Computed values

| compound | space group | theory | result | lab value |
|---|---|---|---|---|
| KLaMnWO6 | P21 | r²SCAN+U | calculated least direct gap 2.49 eV; calculated band gap with spin-orbit coupling 2.42 eV | - |
| Sr3TiVO7 | I4mm, No. 107 | r²SCAN+U | mean Bader charge (Sr) 1.60 e; mean Bader charge (Ti) 2.37 e; mean Bader charge (V) 2.20 e; mean Bader charge (O) -1.34 e | - |
| marcasite-type ruthenium dinitride | - | DFT (r2SCAN) | bulk modulus 311 GPa | bulk modulus 330 GPa (equation of state) |
| C12H24N2O2 | P21/c, No. 14 | r²SCAN+rVV10 shifted to the HSE06 gap | onset of direct absorption at 1 per μm 6.75 eV; calculated onset above band gap 0.45 eV; onset of direct absorption at 10 per μm 7.72 eV; direct absorption at 589 nm 0.00 per μm; efficiency of an ideal solar cell 0.5 μm thick by direct absorption 0.0 % | - |
| LaTmO3 | Pnma | DFT (r2SCAN) | electrons per atom (filled shells, La 5d) 1.2; band centre from the valence band top (filled shells, La 5d) -1.84 eV; electrons per atom (filled shells, La 4f) 0.2; band centre from the valence band top (filled shells, La 4f) -1.04 eV; electrons per atom (filled shells, Tm 5d) 1.2; band centre from the valence band top (filled shells, Tm 5d) -1.95 eV | - |
| BaYSe2 | R-3m, No. 166 | r²SCAN+rVV10 | field gradient Vzz (Se) -0.94 ×10²¹ V/m²; field gradient's asymmetry (Se) 0.00 | - |
| NH4Li(H2PO4)2 | P21/c, No. 14 | r²SCAN+rVV10 | volume 8.8 Å³/atom | - |
| Sr3GaSn3 | C2/m, No. 12 | DFT (r2SCAN) | electrons per atom (filled shells, Sn 5p) 3.4; band centre from the Fermi level (filled shells, Sn 5p) -2.18 eV | - |
| Ca3Pd2Zn2As4 | P-3m1 | DFT (r2SCAN) | volume 21.2 Å³/atom | - |
| In6Se3S2 | R-3m, No. 166 | hybrid DFT (HSE06) | calculated band gap 0.00 eV | - |
| Y5Ru4Ga | P4/mmm | DFT (r2SCAN) | field gradient Vzz (Ga) -1.27 ×10²¹ V/m²; field gradient's asymmetry (Ga) 0.00; quadrupole coupling size (Ga) 5.25 MHz; highest NQR line (Ga) 2.62 MHz | - |
| Cs2KSn2Cl7 | I4/mmm, No. 139 | r²SCAN+rVV10 | electrons per atom (filled shells, Cs 5p) 6.0; band centre from the valence band top (filled shells, Cs 5p) -8.98 eV; electrons per atom (filled shells, K 3p) 6.0; band centre from the valence band top (filled shells, K 3p) -14.93 eV; electrons per atom (filled shells, Sn 5s) 1.9; band centre from the valence band top (filled shells, Sn 5s) -5.70 eV | - |